1. CaY3Pt4Zn2 (space group #5): r2SCAN+SOC density of states N(E) averaged over approximately E_F ± 0.2 eV 0.524 states/eV per atom
2. InAl2As3 (space group #44): r²SCAN computed E_g 1.63 eV
3. Mg2BrI3 (space group Pm), +3% uniaxial strain along [010], other dimensions held: rVV10 elastic strain energy 4.038 meV atom⁻¹, uniaxial normal stress (compression negative) 1.288 GPa
4. WSSe (space group #160), +1.5% biaxial strain parallel to (0001), zero out-of-plane strain: BEEF-vdW elastic strain energy 6.372 meV atom⁻¹, average in-plane normal stress (+ tensile, − compressive) 3.260 GPa
5. AsSeCl (space group #186): rev-vdW-DF2 C13 12.40 GPa, C33 32.71 GPa, C44 10.30 GPa, VRH Poisson's ratio 0.255
6. HfTiCN (space group #51): PET-MAD-S 1.6 (machine-learned potential) shear modulus (VRH average) 151.0 GPa, E_VRH 374.9 GPa, VRH Poisson's ratio 0.242, polycrystalline longitudinal sound velocity 6.834 km/s, isotropic aggregate V_S 3.988 km/s, Debye temperature Θ_D from the average sound velocity 591.4 K [experiment: HfTiCN (alloy, Fm-3m): Poisson's ratio 0.21 (sound velocity)]
7. RhCoP (space group #129): HSE (remark: without LO-TO splitting) maximum zone-center phonon frequency (no LO-TO splitting) 494 cm-1
8. Co3NiGa4Ge4 (space group #121): GGA-PBEsol (remark: not the ground state) bulk modulus 132 GPa